Formula, Symmetry, System, Method, Remark, Result, measured
Co₃Pt₈, #12, (113) surface, DFT-r2SCAN, -, workfunction 5.33 eV, -
AgAl₃As₂Te₂, #42, -, DFT-r2SCAN, -, V/N 26.5 Å3/atom, -
NaGd₄S₅, #166, -, DFT-r2SCAN, -, V/N 22.3 Å3/atom, -
orthorhombic Ba2SiO4, Pnma, -, r²SCAN0, without LO-TO splitting, top zone-centre optical mode 964 cm⁻¹, "highest zone-centre phonon = 910 cm⁻¹ (powder, Raman)"
Na₂SO₃, #147, -, "derived from AMSET without the carriers' screening of phonons (r²SCAN's bands fitted to HSE06's, with spin-orbit coupling), and from the phonons' Boltzmann equation (r²SCAN)", -, "figure of merit zT at 600 K and optimal electron doping, with κl scaled from its 300 K value 0.126", -
A15 Nb3Al, Pm-3n, -, DFT (LDA), -, V/N 16.6 Å3/atom, -
Y₄InN₃, #194, (101̄2) surface, DFT-r2SCAN, -, surface energy 1.41 J/m², -
Ba4MnTiO8, Cmmm, -, r²SCAN+U, -, compression modulus 112 GPa, -
Ca7Ge3N2, Cmmm, -, DFT-r2SCAN, -, heat of formation -0.86 eV atom⁻¹, -
Rb₂W₂O₇, #14, -, ensemble Monte Carlo (on r²SCAN's valleys corrected by HSE06), "with imaginary phonons left out, still rising where the simulation ends", peak drift velocity vp of electrons 0.94 10⁷ cm/s, -
Ti₃Nb₃Sn₂, #155, -, "r²SCAN, Reuss's bound at 300 K", -, "BR (300 K, r2SCAN) 138.1 GPa", -
CuCd₂AlTe₄, #121, -, r²SCAN+rVV10, -, total magnetic moment per atom 0.00 Bohr magnetons per atom, -
Sr3Ca3Ru4O14, P1, -, DFT-r2SCAN, -, ρ 5.55 g cm⁻³; energy above the lowest-energy combination of other phases 20 meV/atom; cohesive energy Ec 5.43 eV atom⁻¹; N(EF) 0.19 per eV per atom, -
Ta₄Nb₄Re, #12, -, DFT-r2SCAN, -, V/N 17.5 Å3/atom, -
Y2BeO4, Pnma, -, "derived from AMSET without the carriers' screening of phonons (r²SCAN's bands fitted to HSE06's, with spin-orbit coupling), and from the phonons' Boltzmann equation (r²SCAN)", -, "figure of merit zT at 900 K and optimal electron doping, with κl scaled from its 300 K value 0.089", -
KCuZrSe₃, #63, -, DFT-r2SCAN, -, theoretical bandgap energy 0.52 eV, "band gap = 0.9 eV (powder, diffuse reflectance)"
Cu₂HgSnTe₂Se₂, #5, -, r²SCAN+rVV10, -, shear modulus 20 GPa; Young modulus 55 GPa, -
YHg, #221, -, revTPSS, -, heat of formation -0.61 eV atom⁻¹, -
ScTi₃N₄, #221, -, r²SCAN with the coupling to phonons, -, linear specific heat coefficient at the r2SCAN level 11.87 mJ/(mol K²), -
HgMoO₄, #15, -, an optimally tuned hybrid (PBE-based), -, tuned short-range exact-exchange admixture 20.1 %; mean-square spread of the Wannier orbital chosen for optimal tuning 1.04 Å², -
ErNi₅B₂, #71, -, DFT-r2SCAN, -, ρ 9.23 g cm⁻³; energy above the lowest-energy combination of other phases 12 meV/atom; N(EF) 0.49 per eV per atom, -
orthorhombic La₂CoO₄, -, -, r²SCAN+U, -, maximum magnetic moment on an individual atom 2.48 μ_B; saturation magnetisation μ_0M_s 0.00 T; energy change from FM to the most stable non-FM ordering -80 meV per magnetic atom, ordered moment = 2.9 μB (for Co)
Pa₂Os₆B, #225, -, DFT-r2SCAN, -, heat of formation -0.40 eV atom⁻¹, -
GaAlTe₃, #9, -, DFT-r2SCAN, -, V/N 32.5 Å3/atom, -